According to r2SCAN, Ga2PAs (space group P3m1, #156) has a volume of 21.5 Å³ per atom.
According to PBEsol, In5P2As3 (space group Imm2, #44) has a volume of 27.1 Å³ per atom.
At the PBEsol level, HfTiO4 (space group C2, #5) ((001)-plane biaxial strain: -2%) shows a volume of 12.4 Å³ per atom.
At the PBEsol level, Cs2LiGaH4F2 (space group C2/m) (+1% uniaxial strain along [001]) shows a volume of 16.0 Å³ per atom.
At the PBE level, SiGe (space group P6_3mc, #186) ((0001)-plane biaxial strain: -4.5%) shows a volume of 20.3 Å³ per atom.
At the PBEsol level, Co5Ge2Si3 (space group C2/m, #12) ((001)-plane biaxial strain: -0.75%) shows a volume of 11.0 Å³ per atom.
According to revPBE, B2 NiAl (space group Pm-3m, #221) has a volume of 12.3 Å³ per atom. When it is measured, the volume is 11.96 Å³/atom (diffraction).
According to LDA, WReTe4 (space group P-6m2, #187) (P = 3 GPa) has a volume of 22.4 Å³ per atom.
At the r2SCAN level, Cs2Ca2Cl3Br3 (space group Pmm2, #25) shows a volume of 34.4 Å³ per atom.
According to PBE+U, Cs2MgNiF6 (space group P4/mmm, #123) has a volume of 15.3 Å³ per atom.
According to MS2, Ni3Ga (space group Pm-3m) has a volume of 11.0 Å³ per atom.
According to PBEsol, TeMoO6 (space group P4/mmm) has a volume of 13.6 Å³ per atom.